In experiments on SrClF (P4/nmm), a = 4.129 Å (PbFCl type). Within SCAN, matlockite-type strontium fluorochloride (No. 129) is found to have a cell length a of 4.097 Å and a lattice parameter c of 6.936 Å.

Within LAK, lutetium nickel borocarbide (No. 139) is found to have an E_form of -0.42 eV/atom.

Measurements on BeO (P63mc) find a zone-centre LO phonon of 1085 cm⁻¹ (wurtzite, single crystal, A1). wurtzite BeO (P63mc) was studied in PBEsol, where its maximum phonon frequency at Γ with the non-analytical term correction equals 1083 cm⁻¹.

When Tl2BiP2S7 (C2/c) is measured, the volume is 25.30 Å³/atom (175 K, diffraction). Tl2BiP2S7 (No. 15) was studied in MS2, where its average volume per atom equals 26.4 A^3/atom.